First-principles data

According to r²SCAN+U, O13 Sr5 V3 [P63/m] has an energy of formation of -2.98 eV per atom.
According to r2SCAN, a (110)-oriented Be3 Se4 Zn1 surface [P-43m] has a surface energy of 0.50 J/m².
At the r2SCAN level, Ho4NiRh3 [Pmmm] shows a shear modulus of 38 GPa and a Young's modulus of 103 GPa.
At the r2SCAN level, a (110)-oriented Be3 Te4 Zn1 surface [P-43m] shows a surface energy of 0.39 J/m².
At the r2SCAN level, Ga1 Hf2 N1 [P63/mmc] shows a net moment of 0.00 μB per atom.
According to r2SCAN, a (110)-oriented Au7 Ni1 surface [Fm-3m] (no spin) has a work function of 5.08 eV.
According to r2SCAN, As2 Ca1 Mn2 [P-3m1] has an energy of formation of -0.92 eV per atom.
At the the RPA on formation and cohesion (on r²SCAN's orbitals) level, Cu3 Ir1 [Pnma] shows a cohesive energy by the RPA of 4.22 eV per atom and a formation energy by the RPA of 0.031 eV per atom.
At the r2SCAN level, Bi1 O6 Ru1 Ti1 [P312] shows a density of 6.62 g/cm³, an energy above competing phases of -3 meV/atom and a cohesive energy of 5.26 eV/atom.
According to the RPA on the bulk modulus (on r²SCAN's orbitals), Cd2 Cu1 Ga1 Te4 [I-4] has a bulk modulus by the RPA of 51.8 GPa.
At the r2SCAN level, hcp iron shows a net moment of 2.77 μB per atom. Experimentally, Fe (bcc ferrite (α)) has a saturation moment per atom of 2.22 μB.
At the r2SCAN level, the (013) surface of MnNiSi [Pnma] shows a work function of 4.60 eV.
At the r²SCAN+U level, Cu3 Mg1 O14 V4 [P1] shows an energy of formation of -2.02 eV per atom.
At the r2SCAN level, the (120) surface of CaNbO3 [Pnma] shows a work function of 2.51 eV.
At the r2SCAN level, a (11-21)-oriented Al1 Hf1 Ni1 surface [P-62m] (no spin) shows a surface energy of 2.09 J/m².
According to r²SCAN+U, Fe1 O4 Rh1 Zn1 [Imma] has a shear modulus of 62 GPa and a Young's modulus of 167 GPa.
At the r2SCAN level, ordered Sr0.75Ca0.25O [Pm-3m] shows a volume of 16.4 Å³ per atom.
At the diffusion Monte Carlo on cohesion (with LDA's fixed nodes) level, Ba1 Ca2 O3 [P-3m1] shows a cohesive energy by diffusion Monte Carlo of 5.33 eV per atom.
At the r2SCAN level, a (103)-oriented Mn1 Si2 Zr1 surface [Immm] shows a surface energy of 1.83 J/m².
At the the RPA on formation and cohesion (on r²SCAN's orbitals) level, C1 Ni1 Y1 [P42/mmc] shows a cohesive energy by the RPA of 5.68 eV per atom and a formation energy by the RPA of -0.47 eV per atom.
At the r2SCAN level, Hf1 O4 W1 [P2/c] shows a volume of 11.9 Å³ per atom.
According to r2SCAN, Al3 Na1 O11 Si3 [P21/c] has a shear modulus of 22 GPa and a Young's modulus of 56 GPa.
At the r²SCAN+U level, LuVO3 perovskite shows an energy of formation of -3.25 eV per atom.
At the r²SCAN+rVV10 level, the (001) surface of S2N2 [P21/c] shows a surface energy of 0.19 J/m².
According to r²SCAN+DMFT at 600 K with a fixed double counting, paramagnetic, Ga1 N1 Ti1 V1 [P63mc] (double counting: fixed, bands: r2scan, kelvin: 600) has a paramagnet's gap by DMFT of 0.0 eV, a mass enhancement by DMFT of 1.31, an electronic heat capacity coefficient γ by DMFT, per formula unit of 6.7 mJ/(mol K²), a paramagnet's largest lasting local moment along one axis by DMFT of 0.30 μB and a largest instantaneous local moment along one axis by DMFT of 1.84 μB.
According to r²SCAN+rVV10, Cu2ZnGeTeS3 [P1] has a mass that the first step takes up as O2 of 1.3 %.
At the r²SCAN+rVV10 level, CrVO4-type indium vanadate shows a volume of 13.3 Å³ per atom. Measurements on it find a volume of 13.53 Å³/atom (diffraction).
According to diffusion Monte Carlo on cohesion (with LDA's fixed nodes), ordered Ba0.8Sr0.2O [I4/m] has a cohesive energy by diffusion Monte Carlo of 5.14 eV per atom.
According to r2SCAN, cubic titanium carbide has a net moment of 0.00 μB per atom.
At the the RPA on the bulk modulus (on r²SCAN's orbitals) level, L21 ScAu2In shows a bulk modulus by the RPA of 114.7 GPa.
According to r2SCAN, a (110)-oriented Co1 Fe1 surface [Fd-3m] has a surface energy of 2.55 J/m².
According to PBEsol+DMFT at 600 K with a fixed double counting, Fe2 V4 Zr3 [P-1] has a magnetic ions' share of the states at the poorer edge of the gap by DMFT, taken as 0 if there is no gap or a wide band sets it of 0.00 %.